First-principles data

## β-yttrium disilicate (110) surface, 16.3 Å thick layer
PBE0@PBE results
ionization potential: 8.03 eV

## Bi2Sb4Se6Te3, substitutional sulfur impurity at the selenium site (next to 3 Sb) in a sheet, 1 of 12 replaced
GGA-PBE results
remark: doubtful
ionization potential: 5.65 eV

## GeSiCSn (P3m1), (11-20) surface, 7.5 Å film
GGA-PBE results
ionization potential: 4.55 eV

## trigonal InAl2P3 (11-20) surface (No. 156), 7.9 Å thick layer
HSE06@PBE results
ionization potential: 6.04 eV

## InAl2As3 (I-4m2), (100) surface, 8.2 Å film
PBE+D3(BJ) results
ionization potential: 5.12 eV

## GaAl2As3 (P3m1), (11-20) surface, 6.0 Å film
GGA-PBEsol results
ionization potential: 5.26 eV

## rhombohedral Sn4PbS3Te2 (11-20) surface (No. 160), 8.6 Å thick layer
HSE results
ionization potential: 4.82 eV

## α-germanium selenide, free-standing 2D crystal, 1 layer thick
DFT-LDA results
ionization potential: 4.40 eV
experiment: GeSe (orthorhombic (GeS-type, Pnma)): ionisation energy 5.47 eV (photoemission)

## thorite (thorium silicate), (110)-oriented surface, 12.6 Å thick layer
HSE results
ionization potential: 8.10 eV

## zinc-blende Sn0.5Ge0.5 (110) surface, H-passivated thin film, t = 10.8 Å
DFT-LDA results
ionization potential: 4.24 eV

## silicon nitride (Si3N4), (0001) slab, ≈7 Å thick, N → As substitution at the outermost N sites
HSE06@PBE results
ionization potential: 5.86 eV

## Na3Ag2Cl5 (C2/m), (100) surface, 22.9 Å film
GGA-PBE results
ionization potential: 6.66 eV

## rhombohedral ordered In0.5Ga0.5N (11-20) surface (No. 160), 10.1 Å thick layer
GGA-PBEsol results
ionization potential: 5.35 eV

## rhombohedral InAlO3 (11-20) surface (No. 160), 9.7 Å thick layer
HSE06@PBE results
ionization potential: 6.92 eV

## 3R-molybdenum diselenide, free-standing 2D crystal, 3 ML
DFT-LDA results
remark: doubtful
ionization potential: 5.01 eV

## HT-clinoenstatite magnesium metasilicate (001) surface, 9.8 Å thick layer
r²SCAN results
ionization potential: 6.46 eV